Computed values

Calculations on a neutral Ga monovacancy (VGa) in Zr3GaC2 (P63/mmc, hexagonal) with DFT (PBEsol) yield a vacancy-induced change in total magnetic moment of 0.00 μ_B. Calculations on Ag3SnTe4 (I-42m, tetragonal) (elements: metals) with r2SCAN meta-GGA yield a lowest formation energy of an A_B + B_A antisite defect pair of 0.70 eV. With r2SCAN meta-GGA, we obtain for Fe4CoSi (P4/mmm) a ΔE_f of -0.16 eV atom⁻¹. With r2SCAN meta-GGA, we obtain for Zr6Ni16Si7 (Fm-3m, cubic) a magnetization M of 0.00 μB/atom. With r2SCAN meta-GGA, we obtain for barium tritelluride (P-421m, tetragonal) a ΔE_f of -1.07 eV atom⁻¹. Calculations on CsLaZnTe3 (Cmcm, orthorhombic) with r2SCAN meta-GGA yield an average volume per atom of 39.8 Å³ per atom. As measured, it has a volume of 37.97 Å³/atom (153 K, diffraction). Calculations on NaTbSe4 (P4/nbm) with HSE06 hybrid DFT (remark: 4f levels left out) yield a calculated E_g^dir of 2.27 eV and a calculated band gap with SOC of 1.13 eV. With r2SCAN meta-GGA, we obtain for Bi2TiO5(110) surface (Cmc21, orthorhombic) a surface energy per unit area of 0.77 J/m². Calculations on PbMgCdO4(121) surface (Imma, orthorhombic) (on: cation) with r2SCAN meta-GGA (remark: with the H2O and NH3 split) yield an adsorption energy difference (H2O minus NH3) at a metal or metalloid cation site of -0.47 eV. With r2SCAN+rVV10, we obtain for rock-salt RbI (Fm-3m) a magnetization M of 0.00 μB/atom. Calculations on Nb5S8 (P63/mmc, hexagonal) with r2SCAN meta-GGA yield a magnetization M of 0.11 μB/atom. With r2SCAN+D4, we obtain for DyTh2 (P-3m1) a volumetric mass density of 10.94 g/cm^3, a formation energy with respect to competing phases of 38 meV atom⁻¹ and a Fermi-level density of states of 1.09 per eV per atom. With r2SCAN meta-GGA, we obtain for AgSi23O48 (P1, triclinic) (remark: the magnetic order is undecided) a maximum magnetic moment on an individual atom of 0.77 μ_B, a spontaneous magnetization of 0.02 T and an energy of the lowest non-ferromagnetic order relative to the ferromagnetic state of 0.0 meV per magnetic atom. Calculations on La2InSb(111) surface (Cmcm, orthorhombic) with r2SCAN meta-GGA yield a surface energy per unit area of 0.67 J/m². Calculations on Bi8WSb3S16Br4 (P-1, triclinic) with r2SCAN+rVV10 yield a maximum magnetic moment on an individual atom of 1.54 μ_B, a spontaneous magnetization of 0.00 T and an energy of the lowest non-ferromagnetic order relative to the ferromagnetic state of -13 meV per magnetic atom. With r2SCAN+rVV10, we obtain for a neutral Cd monovacancy (VCd) in Cd2ZnSe3 (Imm2, orthorhombic) (Cd-rich) a defect formation enthalpy ΔH_f of 3.60 eV.